With LDA, we obtain for AuCuSn2 (Imm2) a calculated electronic band gap of 0.00 eV.

Calculations on cubic vacancy-ordered double perovskite rubidium hexaiodostannate(IV) with BLYP yield a cell volume per atom of 52.3 Å^3/atom. As measured, it has a volume of 43.36 Å³/atom (diffraction).

Calculations on a Br-for-S substitution in CdZnSSe (R3m, no. 160) (dopant: Br, 14.3%) with r²SCAN+D4 yield a calculated largest eigenvalue gap in the neighborhood of the Fermi level of 1.597 eV and a calculated energy gap between occupied and unoccupied states of 0.000 eV. In experiments on Cd0.5Zn0.5S0.5Se0.5 (wurtzite, P63mc), the band gap is 2.45 eV (film, 300 K, optical transmission).

With r2SCAN, we obtain for HfZrSiGeO8 (P2, no. 3) a cell volume per atom of 11.8 Å^3/atom.

With HSE06, we obtain for the (100) ordered AlP0.4As0.6 surface (I-4m2, no. 119) (4.0 Å thick film) a calculated electronic band gap of 2.69 eV.

Calculations on the (110) surface of zinc-blende GaSb (F-43m) (10.8 Å film) with LAK yield an EA of 3.86 eV. Experimentally, the (110) surface of GaSb (F-43m) has an electron affinity of 4.06 eV (single crystal, (110) face, photoelectric threshold minus gap).

Calculations on HfZr2SnO8 (P-42m, no. 111) with vdW-DF (remark: doubtful) yield an orientationally averaged effective hole mass (harmonic average) of 1.971 m₀.

With r²SCAN+rVV10, we obtain for a free-standing 2D crystal of ordered In0.5Ga0.5Te (Pm, no. 6) (1-layer) a VBM depth below vacuum of 5.65 eV.

Calculations on Ca substituting for Na (3-fold site) in Na2S (Pnma) (1 in 16) with PBEsol yield a ΔE_sub of -0.02 eV.

Calculations on an Al-for-In substitution in Au2InGa2 (P63/mmc, no. 194) (on 1 of 6 sublattice sites) with r2SCAN yield an electronic density of states near the Fermi level (within about 0.4 eV) of 0.301 states/eV per atom.

Calculations on the (111) surface of LuGa3 (Pm-3m) (7.2 Å film) with MACE-MPA-0 (machine-learned potential) yield a surface energy σ of 0.91 J/m2.

Calculations on the (010) surface of PdSe2 (Pa-3) (9.4 Å film) with SevenNet-l3i5 (machine-learned potential) yield a surface energy σ of 0.04 J/m2.

Calculations on indium gallium zinc oxide (Imma, no. 74) with PBE yield a formation enthalpy of -1.63 eV per atom.

With HSE06@PBE, we obtain for the (100) surface of Mg3ZnO4 (I4/mmm) (8.5 Å film) a calculated electronic band gap of 4.02 eV.

With PBEsol, we obtain for a neutral missing Ir atom in MoIr (R-3m, no. 166) (iridium-rich, 32 atoms/cell) an E_form of 3.49 eV.

Calculations on zinc silicon nitride (P3m1, no. 156) with PBE yield an elastic modulus C13 of 76.89 GPa, an elastic modulus C33 of 367.6 GPa and an elastic modulus C44 of 72.30 GPa.

Calculations on NiAl2 (Immm, no. 71) with PBE yield a unit-cell parameter a of 3.163 Å, a b lattice parameter of 3.216 Å, a unit cell dimension c of 7.974 Å, a volumetric mass density of 4.614 g/cm³, an average nearest-neighbor distance ⟨dNN⟩ of 2.549 Å and a shortest interatomic contact of 2.531 Å.

With LDA, we obtain for ordered Al0.75Ga0.25N (Cm, no. 8) a cell volume per atom of 10.4 Å^3/atom.

Calculations on the (11-20) InAl2N3 surface (P3m1, no. 156) (4.9 Å thick film) with HSE06@PBE yield an EA of 4.07 eV.

With PBEsol, we obtain for hexagonal trilithium antimonide (P63/mmc, no. 194) a volumetric mass density of 3.049 g/cm³, an average nearest-neighbor distance ⟨dNN⟩ of 2.688 Å, a unit-cell parameter a of 4.654 Å, a unit cell dimension c of 8.278 Å and a mean nearest-neighbour (NN) distance of lithium for a coordination number of 9 of 2.934 Å. In the lab, Li3Sb (P63/mmc) shows a density of 2.96 g/cm³ (hexagonal, calculated density) and a = 4.701 Å (α, hexagonal).

With r2SCAN, we obtain for the (010) surface of LaPt2GeSi (Pmm2) (15.1 Å film) an electronic density of states near the Fermi level (within about 0.2 eV) of 0.460 states/eV per atom.

Calculations on the (100) Mg2SnSiN4 surface (I-4, no. 82) (9.4 Å thick film) with HSE06 yield an EA of 5.09 eV.

Calculations on the (11-20) CrPtTe2 surface (P-3m1, no. 164) (4.2 Å thick film) with WC yield a work function of 4.48 eV.

Calculations on In6Ga6AsP2Sb9 (P1) with r2SCAN yield a mean nearest-neighbour (NN) distance of phosphorus for a coordination number of 4 of 2.551 Å.

With LDA, we obtain for the (100) LaAgAl3 surface (I4mm, no. 107) (6.6 Å thick film) a work function of 3.91 eV.

Calculations on the (101) NbNiSi surface (P42/mmc, no. 131) (13.2 Å thick film) with PBE yield a work function of 3.47 eV.

Calculations on a free-standing 2D crystal of NbWS4 (Cm, no. 8) (2-layer) with r²SCAN+D3(BJ) yield an electronic density of states near the Fermi level (within about 0.2 eV) of 0.406 states/eV per atom.

With LDA, we obtain for the (010) Ge5SSe2Te2 surface (Cm, no. 8) (8.0 Å thick film) (remark: doubtful: it includes the strain energy of another functional's geometry) a surface energy σ of 0.38 J/m2.

Calculations on ordered W0.25Mo0.75N (P-3m1, no. 164) with r2SCAN yield an electronic density of states near the Fermi level (within about 0.4 eV) of 0.393 states/eV per atom.

Calculations on In2Al2P3As (Amm2, no. 38) with r2SCAN yield an orientationally averaged effective hole mass (harmonic average) of 0.265 m₀ and a highest zone-center phonon frequency of the computed cell of 411.8 cm⁻¹.

Calculations on the (110) MgSnP2 surface (I-42d, no. 122) (8.4 Å thick film) with revTPSS yield a VBM depth below vacuum of 5.49 eV.

With PBEsol, we obtain for the (100) indium monobismuthide surface (P4/nmm, no. 129) (14.9 Å thick film) (remark: doubtful: it includes the strain energy of another functional's geometry) a surface energy σ of 0.50 J/m2.